Calculated properties

Crystal  Space group  Case  Method  Result  experiment
epsilon-Ti2N  -  (001) plane strained biaxially by -0.8%  GFN1-xTB (tight binding)  volume per atom 12.2 Å^3/atom  unstrained Ti2N (P42/mnm): volume = 12.37 Å³/atom (diffraction)
SrO2  I4/mmm, tetragonal  -  PET-OMAD-S (machine-learned potential)  minimum optical phonon frequency ω_min at the Γ point (imaginary modes negative) -27.02 1/cm  -
Ti4TeO3  P-6m2  -  SevenNet-0 (machine-learned potential)  enthalpy of formation -1.75 eV/atom  -
TiCl2  Fm-3m  -  GGA-PBEsol  Debye temperature from elastic wave velocities 388.1 K  -